Simulation summary

crystal, symmetry, case, theory, remark, result, measured
orthorhombic LaYO3, Pnma, -, r2SCAN meta-GGA, -, lattice constant a 6.087 Å; lattice constant b 8.523 Å; lattice constant c 5.881 Å; density 6.004 g/cm³; mean distance to the nearest neighbour 2.276 Å; mean distance from Y to its 6 nearest neighbours 2.264 Å, "a = 6.086, b = 8.511, c = 5.89 Å (powder, diffraction, on the paper's own axes)"
monoclinic ScBi2SbTe6, "Pm, no. 6", "sheet, 1 layer", HISS, doubtful, ionization energy 5.8 eV, -